Benchmark for rhombohedral BaBiO3 (R-3)

Volume: calculated: LDA 16.09 Å³/atom; SevenNet-0 (machine-learned potential) 17.23 Å³/atom; vdW-DF2 18.08 Å³/atom; PBEsol 16.39 Å³/atom; HISS 16.17 Å³/atom; PET-OMAD-S (machine-learned potential) 16.42 Å³/atom; MACE-MPA-0 (machine-learned potential) 17.19 Å³/atom; vdW-DF-C09 16.76 Å³/atom; HSE06 16.43 Å³/atom; r²SCANh 16.42 Å³/atom; SevenNet-l3i5 (machine-learned potential) 17.23 Å³/atom; r²SCAN+rVV10 16.39 Å³/atom; r²SCAN 16.58 Å³/atom; AM05 16.96 Å³/atom | expt.: 16.58 Å³/atom (diffraction); 16.52 Å³/atom (diffraction)
Lattice constant a: calculated: HSE06 6.175 Å; PBEsol 6.181 Å; r²SCAN 6.196 Å | expt.: 6.179 Å (diffraction); 6.173 Å (diffraction)
Lattice constant c: calculated: r²SCAN 14.96 Å; HSE06 14.93 Å; PBEsol 14.87 Å | expt.: 15.015 Å (diffraction); 15.039 Å (diffraction)